When NdTaO4 (P2/c) is calculated with r²SCAN, the bulk modulus is 159 GPa. We ran r²SCAN on CaPd2O4 (I41/a) and found that its bulk modulus is 107 GPa. We ran r2SCAN+U on infinite-layer CaCuO2 and found that its bulk modulus is 136 GPa. In experiments on it, the bulk modulus is 96 GPa. When Th5AsS4 (Immm) is calculated with PBEsol, the bulk modulus is 126 GPa. We ran r²SCAN on In2SnO5 (Pnma) and found that its bulk modulus is 178 GPa. We ran r²SCAN on TiMn2GaC2 (P63/mmc) and found that its bulk modulus is 166 GPa. We ran r2SCAN+rVV10 on Y3MgIn2 (Cmmm) and found that its bulk modulus is 59 GPa. When CaNd5In3 (P-62m) is calculated with r²SCAN, the bulk modulus is 46 GPa. We ran r²SCAN on Sr7Au5 (C2/m) and found that its bulk modulus is 30 GPa. We ran r²SCAN on Bi8In3Nb4WO28 (P1) and found that its bulk modulus is 84 GPa. When HgPb4 (R-3m) is calculated with r2SCAN+rVV10, the bulk modulus is 46 GPa. We ran r²SCAN on calcite-type FeBO3 and found that its bulk modulus is 193 GPa. Experimentally, FeBO3 (R-3c) has a bulk modulus of 188 GPa (synchrotron powder XRD in a diamond anvil cell at room temperature). We ran r²SCAN on Co2PS3 (P21) and found that its bulk modulus is 135 GPa. When ordered TiGe0.25Si0.75 (P21/m) is calculated with r²SCAN, the bulk modulus is 150 GPa. When Hg8Zn3RhSe12 (P1) is calculated with r2SCAN+rVV10, the bulk modulus is 58 GPa. When CrSI (Pmmn) is calculated with r2SCAN+rVV10, the bulk modulus is 31 GPa.